First-principles data

Sn₆SiC (space group P3m1, trigonal); GFN1-xTB (tight binding) (remark: without LO-TO splitting); ω_max(Γ) 534 cm^-1
2H delafossite cuprous aluminate, +2% biaxial strain in the (11-20) plane; DFT (PBEsol) (remark: without LO-TO splitting); ω_max(Γ) 808 cm^-1; vs measured: unstrained CuAlO2 (delafossite, R-3m): highest zone-centre phonon 767 cm⁻¹ (powder, Raman spectroscopy)
chalcopyrite silver gallium telluride, +3% biaxial strain in the (110) plane, other dimensions held; DFT (PBEsol) (remark: without LO-TO splitting); ω_max(Γ) 185 cm^-1
CuAlSe2 (space group P42/m); WC (remark: without LO-TO splitting); ω_max(Γ) 427 cm^-1
Na₂Te₅ (space group C2/m, monoclinic); DFT (PBEsol) (remark: without LO-TO splitting); ω_max(Γ) 145 cm^-1
ordered Mg₀.₅Hg₀.₅Te (space group P4̄m2, tetragonal); DFT (PBEsol) (remark: without LO-TO splitting); ω_max(Γ) 249 cm^-1
LaAu₅ (space group P4/mmm, tetragonal); HSE06 hybrid DFT (remark: without LO-TO splitting); ω_max(Γ) 125 cm^-1
Sr₃Ga₃Ge₂SbO₁₄ (space group P321, trigonal), +3% biaxial strain in the (0001) plane; DFT (PBEsol) (remark: without LO-TO splitting); ω_max(Γ) 782 cm^-1
KLiGa₂S₄ (space group I4̄, tetragonal); PET-OMAD-S (machine-learned potential) (remark: without LO-TO splitting); ω_max(Γ) 361 cm^-1
osmium tetroxide (space group I4̄2m, tetragonal), at 4 GPa; HSE06+D3 (remark: without LO-TO splitting); ω_max(Γ) 1075 cm^-1
YSc₂InN (space group P4/mmm, tetragonal), +1.5% uniaxial strain along [110]; HSE12 (remark: without LO-TO splitting); ω_max(Γ) 485 cm^-1
ordered PtS₁.₅Te₀.₅ (space group P3m1, trigonal), -1.5% biaxial strain in the (0001) plane; r2SCAN+D3(BJ) (remark: without LO-TO splitting); ω_max(Γ) 338 cm^-1
Zn₂Cd₂OTe₃ (space group C2, monoclinic); MACE-MPA-0 (machine-learned potential) (remark: without LO-TO splitting); ω_max(Γ) 409 cm^-1
Ga2Al2N3P (space group P3m1), +1.6% biaxial strain in the (0001) plane, other dimensions held; DFT (PBEsol) (remark: without LO-TO splitting); ω_max(Γ) 700 cm^-1
Ta₂Pd (space group I4/mmm, tetragonal); BEEF-vdW (remark: without LO-TO splitting); ω_max(Γ) 167 cm^-1
In₄AlP₄Bi (space group Imm2, orthorhombic); DFT (PBEsol) (remark: without LO-TO splitting); ω_max(Γ) 381 cm^-1
Zn₂CdHgS₃Se (space group Amm2, orthorhombic); r2SCAN meta-GGA (remark: without LO-TO splitting); ω_max(Γ) 300 cm^-1
YHTeSe (space group Pm); PET-MAD-S 1.6+D3(BJ) (machine-learned potential) (remark: without LO-TO splitting); ω_max(Γ) 2364 cm^-1
PbBrI (space group R3̄m, rhombohedral), at 3 GPa; r2SCAN+D3(BJ) (remark: without LO-TO splitting); ω_max(Γ) 154 cm^-1
Nb2Mo2SSe7 (space group P3m1); r2SCAN+rVV10 (remark: without LO-TO splitting); ω_max(Γ) 415 cm^-1
Hf₃ZrBi₂P₂ (space group P3m1, trigonal); DFT (PBEsol) (remark: without LO-TO splitting); ω_max(Γ) 389 cm^-1
Ba₂IrZnN (space group P4/mmm, tetragonal), +2% uniaxial strain along [110], other dimensions held; r2SCAN meta-GGA (remark: without LO-TO splitting); ω_max(Γ) 786 cm^-1
NaCdP (space group P6₃/mmc, hexagonal); GAM (remark: without LO-TO splitting); ω_max(Γ) 257 cm^-1
Ba₂HFCl₂ (space group P4̄m2, tetragonal); optB88-vdW (remark: without LO-TO splitting); ω_max(Γ) 862 cm^-1